Computed values

Crystal  Symmetry  Case  Theory  Remark  Result  experiment
14H-SiC  P3m1  +0.75% biaxial strain in the (10-10) plane  EDIP (force field)  -  average volume per atom 10 Å3/atom  unstrained SiC (P3m1): volume = 10.35 Å³/atom (diffraction)
trigonal AuIn$_2$  #164  -  DFT-PBEsol  -  average volume per atom 23 Å3/atom  AuIn2 (Fm-3m): volume = 22.91 Å³/atom (diffraction)
orthorhombic Mn$_2$CrAs$_2$O$_9$  #45  -  PBE+U  -  unit cell dimension a 9.265 Å; lattice parameter b 9.274 Å; c lattice constant 10.23 Å  -
orthorhombic KScHf$_2$O$_6$  #38  at p = 10 GPa  AM05  doubtful  CBM effective mass 2.47 m_e  -
triclinic In$_4$Al$_2$As$_5$Sb  #1  -  hybrid DFT (HSE06)  -  calculated minimum direct band gap 0.519 eV  -
Sn2S2SeTe  P3m1  P3m1 order with 10% unlike pairs  PET-OMAD-S (machine-learned potential)  doubtful: it includes the strain energy of another functional's geometry  E$_f$ -0.3 eV/atom  -
orthorhombic Re$_3$Co$_5$  #25  -1.2% equibiaxial strain in (010)  DFT-PBEsol  -  total magnetic moment per atom 0.6 μB per atom  -
tetragonal MgCuS$_2$  #99  -  r²SCAN+rVV10  doubtful  electronic density of states near the Fermi level (within about 0.4 eV) 0.291 states/eV per atom  -
monoclinic Li$_5$Cr$_2$Ni$_5$O$_{12}$  #5  -  DFT (r2SCAN)  -  total magnetic moment per atom 0.5 μB per atom  -
Ag3Sn  P-6m2  at 7.5 GPa  DFT (LDA)  -  electronic density of states near the Fermi level (within about 0.2 eV) 0.257 states/eV per atom; ⟨v$_F$⟩ 12.36 10⁵ m/s  -
ZrOSe  F-43m  -  PBE0@PBE  -  calculated band gap 3.0 eV  -
Li8S3O  Pm-3m  +2.25% biaxial strain in the (001) plane  DFT-PBE  -  ρ$_{calc}$ 1.650 g/cm3; average nearest-neighbour interatomic distance 2.297 Å; shortest S–neighbor distance in the first coordination shell 2.443 Å; maximum distance from S to its first-shell neighbors 2.453 Å; strain perpendicular to the (001) plane -0.751 %  -
tetragonal SrCaTi$_2$O$_6$  #123  at p = 2.5 GPa  rigid-ion Morse (force field)  -  average volume per atom 12 Å3/atom  -
zinc-blende GaAs  F-43m  +1.5% biaxial strain in the (110) plane, other dimensions held  DFT-PBE  -  strain-induced change in total energy 4.394 meV atom⁻¹; average in-plane stress (tensile positive) 2.049 GPa  -
orthorhombic Ta$_2$Nb$_3$C$_2$N$_3$  #38  +1% equibiaxial strain in (001)  DFT (LDA)  -  electronic density of states near the Fermi level (within about 0.2 eV) 0.480 states/eV per atom; strain-induced change in total energy 4.998 meV atom⁻¹; average in-plane stress (tensile positive) 7.266 GPa  -
InB7P8  Imm2  -  DFT (LDA)  doubtful: it includes the strain energy of another functional's geometry  E$_f$ 0.3 eV/atom  -
Os2InZn4Ga  R-3m  -  PET-MAD-S 1.6 (machine-learned potential)  -  C$_{11}$ 218.6 GPa; C$_{12}$ 135.8 GPa; C$_{13}$ 112.7 GPa; C$_{33}$ 238.8 GPa; C$_{44}$ -7.14 GPa  -
monoclinic CSi$_3$O$_8$  #12  -  r²SCAN+D3(BJ)  -  lowest zone-center optical phonon frequency (negative if imaginary) -463.8 cm-1; average electronic part of the relative permittivity 3.936; isotropically averaged refractive index n(λ → ∞) 1.984  -
rutile SnO2  P42/mnm  -  DFT (r2SCAN)  -  calculated band gap 1.9 eV  band gap = 3.7 eV (n-type)
MoSn3Se8  P-3m1  -  PET-OMat-S (machine-learned potential)  doubtful: it includes the strain energy of another functional's geometry  E$_f$ -0.3 eV/atom  -
cubic ordered Hf$_{0.25}$Zr$_{0.75}$S$_2$  #215  -  DFT-PBE  -  average volume per atom 21 Å3/atom  -
stishovite (SiO2)  P42/mnm  -  DFT-PBE  doubtful: it includes the strain energy of another functional's geometry  energy relative to the Pna21 phase 188.2 meV atom⁻¹  -
rock salt PbSe  #225  [110] axis strained uniaxially by +2%  rev-vdW-DF2  -  calculated minimum direct band gap 0.342 eV  unstrained PbSe (rocksalt, Fm-3m): smallest direct gap = 0.29 eV (300 K)
orthorhombic Ta$_2$O$_5$  #55  -  DFT (LDA)  -  energy relative to the I4/mmm phase -59.66 meV atom⁻¹  -